Simulation summary

LDA run on ordered Mg0.25Cd0.5Zn0.25 [Fm-3m] finished: V/N = 18.0 Å³ per atom
BEEF-vdW run on Ca1 Co2 Sb1 Si1 [I4mm] finished: near-Fermi-level density of states (DOS, window half-width ≈ 0.2 eV) = 0.692 states/eV per atom
HSE06 run on hcp Fe [P63/mmc], -1.5% biaxial strain in the (11-20) plane finished: near-Fermi-level density of states (DOS, window half-width ≈ 0.2 eV) = 0.768 states/eV per atom, average Fermi velocity = 5.482 10⁵ m/s, E_strain = 8.965 meV per atom, direction-averaged in-plane stress σ_ip (positive for tension) = -11.39 GPa
PET-OMAD-S (machine-learned potential) run on As3 Ge2 Mg2 P1 [C2] finished: V/N = 23.9 Å³ per atom
r2SCAN+D3(BJ)+SOC run on CsMgAuSe2 [P2/c] finished: computed E_g^dir = 2.311 eV
PET-OMAD-S (machine-learned potential) run on Ba4 Zn1 [I4/m] finished: second-order elastic constant C44 = 8.37 GPa, Poisson's ratio (Voigt–Reuss–Hill average) = 0.207, polycrystalline longitudinal sound velocity = 2.080 km/s, transverse acoustic velocity v_T in polycrystalline form = 1.265 km/s, Debye temperature from elastic wave velocities = 115.4 K
PET-OMat-S (machine-learned potential) run on Ba2LuPO6 [Fm-3m] finished: polycrystalline longitudinal sound velocity = 6.182 km/s, transverse acoustic velocity v_T in polycrystalline form = 3.607 km/s, Debye temperature from elastic wave velocities = 508.1 K
r2SCAN run on SrNbSbO6 [Cm] finished: formation energy from the elements = -2.51 eV atom⁻¹
r2SCAN run on CsCl-type LiPd, +3% biaxial strain in the (111) plane, other dimensions held (remark: without LO-TO splitting) finished: highest-frequency Γ mode without LO–TO splitting = 369 cm⁻¹
PBEsol+SOC run on Bi1 Mg1 Sb1 Sn1 [R3m] finished: computed bandgap = 0.00 eV
PBEsol run on LaAg2Al2 [I4/mmm], +3% uniaxial strain along [110] finished: minimum optical phonon frequency ω_min at the Γ point (imaginary modes negative) = 44.68 cm⁻¹
PBEsol run on potassium dichloroargentate [P-4m2] finished: V/N = 26.0 Å³ per atom
PBEsol run on CdAl2Se3Te [P1] finished: electron band mass = 0.18 m_e
SG4 run on GaAlS2Se [Cm], +0.5% biaxial strain in the (100) plane finished: static dielectric constant κ = 9.5
PBEsol+DMFT run on full-Heusler TiRu2Si finished: largest screened d-shell local moment in the paramagnetic phase = 0.012 Bohr magnetons, maximum equal-time d-shell moment = 1.497 Bohr magnetons
r2SCAN run on Au3 In1 Sc4 [R-3m], at 4.5 GPa (remark: without LO-TO splitting) finished: highest-frequency Γ mode without LO–TO splitting = 235 cm⁻¹
r2SCAN+rVV10 run on Hg1 Ni4 Sb1 [C2/m] finished: formation energy from the elements = 0.11 eV atom⁻¹
LDA run on Cd2 Hg1 Mg2 Se1 Te4 [Cm] finished: directional harmonic mean hole mass ⟨1/m_h*⟩⁻¹ = 0.184 m_e
r2SCAN run on Pd1 Ru5 Si4 Ta2 [I4/mmm] finished: computed bandgap = 0.00 eV
r2SCAN run on F4 La3 Lu1 S4 [Imm2] finished: average high-frequency dielectric constant = 5.267, polarization-averaged long-wavelength refractive index = 2.295
PET-MAD-S 1.6 (machine-learned potential) run on Br1 H3 K4 [Pmmm] finished: G_H = 10.03 GPa, VRH-averaged elastic modulus E = 24.62 GPa, ω_max(Γ) of the simulation cell = 658.5 cm⁻¹, Poisson's ratio (Voigt–Reuss–Hill average) = 0.228, polycrystalline longitudinal sound velocity = 3.943 km/s, transverse acoustic velocity v_T in polycrystalline form = 2.340 km/s
PBEsol run on Cu1 V2 [Fmmm] finished: minimum optical phonon frequency ω_min at the Γ point (imaginary modes negative) = 124.1 cm⁻¹, λ_e-ph = 0.439, electron MFP at 300 K = 5.353 nm
r2SCAN run on Al1 Cl6 Mg1 Tl1 [P312] finished: ρ_calc = 3.162 g/cm³, mean distance to the closest neighbouring atom = 2.453 Å, length of lattice vector a = 6.301 Å, c-axis lattice parameter = 7.154 Å, average Al-site bond length (6 nearest neighbors) = 2.339 Å
HSE06 run on Ir2 Nb3 V3 [R32] finished: near-Fermi-level density of states (DOS, window half-width ≈ 0.4 eV) = 0.475 states/eV per atom, ω_max(Γ) of the simulation cell = 341.5 cm⁻¹, formation energy referenced to the Pm-3n phases of Nb3Ir and V3Ir = 50.09 meV per atom
r2SCAN run on C4 Mo1 Nb2 W1 [Cm] finished: electrical resistivity at 300 K = 57.5 μΩ cm
PBEsol run on chalcopyrite zinc germanium phosphide [I-42d] finished: V/N = 19.6 Å³ per atom [experimental value: volume = 20.05 Å³/atom (diffraction)]
PET-OMAD-S (machine-learned potential) run on Br1 Cl5 N2 Y4 [Cm] finished: compression modulus = 27 GPa
r2SCAN run on Ba2 Cd1 Fe1 [R3m] finished: formation energy from the elements = 0.17 eV atom⁻¹
LDA run on As2 B3 In1 Sb2 [R3m] finished: V/N = 18.6 Å³ per atom
PBEsol run on In1 Pd1 Zr1 [Cmcm] finished: minimum optical phonon frequency ω_min at the Γ point (imaginary modes negative) = 52.80 cm⁻¹
HSE06 run on Be2 Cd1 Se6 Zn3 [P3m1] finished: computed bandgap = 2.38 eV
SevenNet-0 (machine-learned potential) run on Mo1 Zr3 [Immm] (remark: doubtful: it relaxed to a cell whose proportions differ from the given one's by over 8%) finished: formation energy from the elements = 0.01 eV atom⁻¹